Computed values

Crystal  Symmetry  Case  Method  Result  experimental value
Li6Ba10W5O28  I-4, No. 82  -  HSE06  calculated energy gap 4.25 eV  -
CoF3  C2/c, No. 15  transition: Néel  r²SCAN+U linear response, Monte Carlo  linear-response Néel temperature TN 357 K  CoF3 (perovskite): Néel temperature 460 K
NH4P  P21/c, No. 14  -  r2SCAN  mean atomic volume 11.0 Å³ per atom  -
mitrofanovite Pt3Te4  -  -  PBE  ΔHf -0.37 eV atom⁻¹  -
Sr2CrRuO6  R-3, No. 148  double counting: following, kelvin: 600  PBEsol+DMFT at 600 K, paramagnetic  DMFT band gap in the paramagnetic phase 1.4 eV; maximum persistent local magnetic moment along one axis in the paramagnetic state (DMFT) 2.8 μB; largest unscreened (instantaneous) local moment along one axis within DMFT 3.02 μB  -
K2AgAs  Cmcm  -  HSEsol  calculated direct band gap 1.88 eV; crystal density 3.71 g/cc; formation energy ΔEcp relative to the most competing phases -37 meV per atom  -
BaLu2O4  P21/m, No. 11  -  HSE06  calculated energy gap 4.78 eV  -
Sm2NbN3  P-3m1  -  PBE  K0 192 GPa  -
WCrSi  Cmcm, No. 63  -  r2SCAN  crystal density 11.40 g/cc; formation energy ΔEcp relative to the most competing phases 5 meV per atom; energy of cohesion 5.55 eV atom⁻¹; DOS at EF 0.43 per eV per atom  -
TlFeO2  R32  -  r²SCAN linear response, Monte Carlo  linear-response Néel temperature TN 961 K  -
LiNdS2  R-3m, No. 166  -  r²SCAN+rVV10  ΔHf -2.06 eV atom⁻¹  -
ordered Cs0.5Na0.5MnAs  P4/nmm, No. 129  -  r²SCAN+rVV10  ΔHf -0.63 eV atom⁻¹  -
BeAl2SeS3  Pnma, No. 62  -  r²SCANh  calculated direct band gap 3.41 eV; crystal density 2.87 g/cc; formation energy ΔEcp relative to the most competing phases 14 meV per atom  -
CsCl-type RuAl  -  (310) facet  r2SCAN  electron work function 4.18 eV  -
Cr2TeO5  P21/m, No. 11  -  r²SCAN+U  calculated energy gap 2.18 eV  -
Mg3Zn3N4  R32  -  HSE06  magnetic moment per atom 0.00 μB per atom  -
CuNi2O3  C2, No. 5  -  r²SCAN+U  crystal density 6.77 g/cc; formation energy ΔEcp relative to the most competing phases 36 meV per atom  -
LiGaP2S6  P312, No. 149  -  r²SCAN+rVV10  crystal density 2.77 g/cc; formation energy ΔEcp relative to the most competing phases 34 meV per atom; energy of cohesion 3.63 eV atom⁻¹  -
ZrFe4As2  P42/mnm, No. 136  -  a learned potential, quasi-harmonic to first order, on a structure that the potential relaxed and DFT didn't  mean linear thermal expansivity at 300 K calculated with a machine-learned force field (MLFF) 13.4 ppm/°C; mean linear thermal expansion coefficient from 300 to 1000 K predicted by a machine-learning potential 14.1 ppm/°C; average Grüneisen parameter at 300 K from a machine-learning potential 1.99; αV KT (300 K, ML potential) 5.57 MPa/K; lattice thermal expansion coefficient (1/a)(da/dT) at 300 K with an ML potential 17.7 ppm/°C; b-axis CTE at 300 K (ML potential) 17.7 ppm/°C  -
Mg2TiO4  P4122, No. 91  -  G₀W₀@r²SCAN, before the exciton  calculated QP gap Eg (G₀W₀, no e–h interaction) 6.08 eV  -
bixbyite Al2O3  Ia-3, No. 206  -  HSE06  mean atomic volume 8.7 Å³ per atom  Al2O3 (R-3c): volume 8.47 Å³/atom (diffraction)
LiCuPaO4  Imma, No. 74  -  r2SCAN  ΔHf -2.51 eV atom⁻¹  -
Hf3Co4Cu2Al3  P-3m1, No. 164  -  r2SCAN  mean atomic volume 14.1 Å³ per atom  -
As2Se3  C2/m  -  r²SCAN+rVV10  crystal density 5.31 g/cc; formation energy ΔEcp relative to the most competing phases 14 meV per atom; energy of cohesion 2.97 eV atom⁻¹  As2Se3 (amorphous, glass): density 4.69 g/cm³; As2Se3 (phase not stated): cohesive energy 2.93 eV per atom (heats of formation)